- Al3CuNi2 in No. 65: HSE06 volume 12.2 Å³/atom
- SnCuSc2 in No. 123: SevenNet-0 (machine-learned potential) (remark: doubtful: it relaxed to a cell whose proportions differ from the given one's by over 8%) volume 20.2 Å³/atom
- AgSrBr6 in No. 2: LDA volume 29.5 Å³/atom
- AlGa2As3 in No. 156, at 1 GPa: PET-MAD-S 1.6+D3(BJ) (machine-learned potential) volume 22.2 Å³/atom
- W2ScSi2 in No. 127: r²SCAN volume 15.3 Å³/atom
- half-Heusler BiPdEr: PBEsol volume 24.4 Å³/atom
- AgRh2Zr in No. 123: HSE06 volume 15.8 Å³/atom
- ordered Fe5Si0.5Ge0.5 in No. 12: r²SCAN (remark: doubtful) volume 11.7 Å³/atom
- Ga2SbN2As in No. 156: PET-MAD-S 1.6 (machine-learned potential) volume 17.3 Å³/atom
- YLiS2 in No. 141: PBEsol volume 19.8 Å³/atom
- Al2Co3Ge2 in No. 71, -1% equibiaxial strain in (100): r²SCAN volume 12.5 Å³/atom
- ordered Y2GeBr1.5Cl0.5 in No. 8: PET-MAD-S 1.6+D3(BJ) (machine-learned potential) volume 28.1 Å³/atom
- YCuInAl4 in P4/mmm: PBEsol volume 18.5 Å³/atom
- TiSc2N in No. 71: HSE06 volume 16.8 Å³/atom
- r-boron monosulfide in No. 166: rev-vdW-DF2 volume 13.7 Å³/atom
- RuVNbC in No. 187: optB88-vdW volume 12.8 Å³/atom
- AuRb2I in No. 63: WC volume 41.3 Å³/atom
- Al2MgGeN4 in No. 121, +1.5% equibiaxial strain in (100): PBEsol volume 11.3 Å³/atom
- PtRu in No. 129: PBEsol volume 14.2 Å³/atom
- BaAgAuSe2 in Cmme: PET-OMAD-S (machine-learned potential) volume 24.4 Å³/atom
- GaIn2La3 in No. 164: r2SCAN+D3(BJ) volume 29.1 Å³/atom
- hafnium disulfide in No. 166, -1% [0001] uniaxial strain: LDA volume 21.2 Å³/atom
- ordered InAs0.4Sb0.6 in No. 119: PET-OMAD-S (machine-learned potential) volume 32.0 Å³/atom
- lithium aluminum telluride in No. 164: PET-OMAD-S (machine-learned potential) volume 23.5 Å³/atom
- In3ZnSc3Si2 in No. 189: r2SCAN+D3(BJ)-ATM+SOC volume 19.4 Å³/atom
- MgSiPSb in No. 24: PBEsol volume 24.8 Å³/atom
- 4H-ZnS in P63mc, at 2.5 GPa: PET-OMat-S (machine-learned potential) volume 19.5 Å³/atom; vs measured: ZnS (4-layer polytype, P63mc) at ambient pressure: volume = 19.81 Å³/atom (diffraction)
- lithium superoxide in No. 71: r²SCAN volume 9.0 Å³/atom; vs measured: LiO2 (Fm-3m): volume = 8.59 Å³/atom (diffraction)
- AuPd2V in No. 123, +1.5% [100] uniaxial strain: r²SCAN volume 15.1 Å³/atom
- ordered Hf0.5Zr0.5Cl2 in No. 6: rVV10 volume 21.5 Å³/atom
- CuRh2Nb in No. 123: HSE06 volume 13.9 Å³/atom
- MoNbGe2Si2 in No. 38: SevenNet-l3i5 (machine-learned potential) volume 14.9 Å³/atom